With DFT-PBE, we obtain for TaP (P6_3/mmc) (fixed VP cell) (remark: doubtful) a mean Fermi velocity of 4.308 10⁵ m/s. Calculations on AlAs with PBE+D3 yield a volume of 23.1 Å³ per atom. Experiment gives it a volume of 22.67 Å³/atom (diffraction). With DFT (LDA), we obtain for Cd3HgSe4 (P-43m) a shear modulus (Hill average) of 15.64 GPa, a Young's modulus (Hill average) of 43.04 GPa, a highest zone-centre vibration of the computed cell of 192.3 cm⁻¹, an energy of mixing from HgSe and CdSe in the F-43m structure of 3.535 meV/atom, a Poisson's ratio (Hill average) of 0.376 and a longitudinal speed of sound in a polycrystal of 3.499 km/s. Calculations on AuGa2 (Fm-3m) (at a pressure of 5 GPa) with DFT-PBEsol yield a density of states within about 0.2 eV of the Fermi level of 0.278 states/eV per atom, a mean Fermi velocity of 11.54 10⁵ m/s, a Drude plasma energy (mean over directions) of 7.683 eV and a resistivity times mean free path, ρλ (mean over directions) of 10.83 10⁻¹⁶ Ω m². With DFT (LDA), we obtain for AgAl3 (Cmmm) (remark: doubtful) a mean Fermi velocity of 10.66 10⁵ m/s. With PET-OMAD-S (machine-learned potential), we obtain for SrAs (P-62m) a volume of 29.9 Å³ per atom. Calculations on Cd2TeS (P-4m2) with DFT-PBE yield an energy of mixing from CdTe and CdS in the F-43m structure of 37.82 meV/atom. With DFT (r2SCAN), we obtain for In3P2As (I-4m2) a volume of 26.6 Å³ per atom. With DFT (r2SCAN), we obtain for Pb2SnSe2Te (I4/mmm) a lattice constant a of 4.417 Å, a lattice constant c of 18.72 Å, a density of 7.447 g/cm³ and a mean distance to the nearest neighbour of 3.078 Å. With CHGNet 0.3.0 (machine-learned potential), we obtain for NiSi2 (Fm-3m) (at 5 GPa) a volume of 12.7 Å³ per atom. In experiments on NiSi2 (Fm-3m) at ambient pressure, the volume is 13.17 Å³/atom (diffraction). With DFT-PBEsol, we obtain for hexagonal La2O2S (P-3m1) a volume of 19.2 Å³ per atom. In the lab, it shows a volume of 19.70 Å³/atom (diffraction). With PW91, we obtain for δ-Al3Ni2 (P-3m1) a volume of 13.9 Å³ per atom. Calculations on cubic perovskite KTaO3 ((001) plane strained biaxially by -2.4%) with DFT-PBEsol yield an energy relative to the unstrained cell of 25.85 meV/atom and a mean in-plane stress, positive in tension of -14.03 GPa. With DFT-PBEsol, we obtain for alpha-B6O a lowest optical phonon at the zone centre (negative if imaginary) of 370.7 cm⁻¹, a mean lattice thermal conductivity at 300 K of 238.1 W/(m K), a lattice thermal conductivity across the c axis at 300 K of 261.7 W/(m K), a lattice thermal conductivity along the c axis at 300 K of 190.7 W/(m K) and a mean lattice thermal conductivity at 300 K with a single isotope of each element of 272.6 W/(m K). With EAM (force field), we obtain for Ag ((001) plane strained biaxially by +1.5%) an energy relative to the unstrained cell of 1.631 meV/atom and a mean in-plane stress, positive in tension of 0.959 GPa. With DFT-PBEsol, we obtain for LaAuGe (P6_3mc) ((0001) plane strained biaxially by -0.75%) an energy relative to the unstrained cell of 1.453 meV/atom and a mean in-plane stress, positive in tension of -1.225 GPa. With DFT-PBEsol, we obtain for rock-salt CaS (Fm-3m) a longitudinal speed of sound in a polycrystal of 6.627 km/s, a transverse speed of sound in a polycrystal of 3.957 km/s and an elastic Debye temperature of 462.5 K. Calculations on Au2S (Pn-3m) (at a pressure of 4 GPa) with DFT-PBE yield a volume of 24.4 Å³ per atom. Experimentally, Au2S (Pn-3m) at ambient pressure has a volume of 21.09 Å³/atom (diffraction). With DFT (r2SCAN), we obtain for BN (F-43m) (-0.5% biaxial strain in the (111) plane) a hole mass (harmonic mean over directions) of 0.502 m_e, an energy relative to the unstrained cell of 1.151 meV/atom and a mean in-plane stress, positive in tension of -5.544 GPa. Calculations on wurtzite CdSe (P6_3mc) with HSEsol yield a calculated smallest direct gap of 1.478 eV. As measured, CdSe (P63mc) has a band gap of 1.74 eV (300 K). With WC, we obtain for MgZnSe2 (P3m1) a mean electron effective mass of 0.13 electron masses. With MACE-MPA-0 (machine-learned potential), we obtain for HfTaCN (P4/mmm) a formation energy of -1.12 eV per atom. Calculations on hcp Cd (P6_3/mmc) with DFT (LDA) yield a density of states within about 0.2 eV of the Fermi level of 0.221 states/eV per atom and a mean Fermi velocity of 14.10 10⁵ m/s. With DFT-PBEsol, we obtain for Ti2CGe MAX phase (P63/mmc) a volume of 13.0 Å³ per atom.